Calculated properties

r2SCAN+rVV10 gives SrAg in P63/mmc an E_f of -0.18 eV atom⁻¹.

DFT-r2SCAN predicts that a neutral platinum vacancy in PtRbSi in #64 (Pt-rich) has a defect formation energy of 3.12 eV.

r2SCAN+rVV10 gives Sn2Cd2Sb3N in #5 a volume of 28.3 A^3/atom.

r2SCAN+rVV10 predicts that KGe3As3 in Pnma has an energy cost of the most favourable interchange of two atoms of different species of 0.30 eV.

DFT-r2SCAN gives the (013) Zr2HfC2 surface in #70 an E_surf of 1.93 J/m².

r2SCAN+rVV10 predicts that the (310) anti-Th3P4-type Bi3La4 surface has an E_surf of 0.91 J/m².

DFT-r2SCAN gives the (103) Rh2NdP2 surface in #129 a workfunction of 3.85 eV.

RPBE gives the (001) ZnIr4B3 surface in #47 (remark: on (001), C next to Zn, H to Ir) a DFT-RPBE energy of side-by-side CH4 dissociation products of 0.46 eV.

DFT-r2SCAN predicts that PdBi2O4 in #130 has an energy cost of the most favourable interchange of two atoms of different species of 2.14 eV.

HSEsol gives FeAg24Sb7O32 in #1 a volume of 13.4 A^3/atom.

As measured, Ti2O3 (R-3c) has a bulk modulus of 206 GPa (powder, synchrotron X-ray diffraction in a diamond anvil cell). DFT-r2SCAN predicts that corundum-type Ti2O3 in R-3c has a bulk elastic modulus of 231 GPa.

DFT-r2SCAN gives the (100) SnNi2P surface in #62 (no spin) a workfunction of 4.53 eV.

Experimentally, BiAuCa (F-43m) has a volume of 26.80 Å³/atom (diffraction). r2SCAN+rVV10 gives cubic BiAuCa a volume of 27.0 A^3/atom.

r2SCAN+rVV10 gives BiSc2Te in #166 a crystallographic density Dx of 6.81 g/cm3, a decomposition energy (negative if stable) of 41 meV atom⁻¹, an E_coh per atom of 4.46 eV atom⁻¹ and a density of states at the Fermi energy of 0.54 per eV per atom.

DFT-r2SCAN predicts that ThCr2Si2-type Co2NdP2 has a volume of 14.9 A^3/atom.

DFT-HSE06 gives magnesium dimolybdate in #14 a computed bandgap energy of 5.31 eV.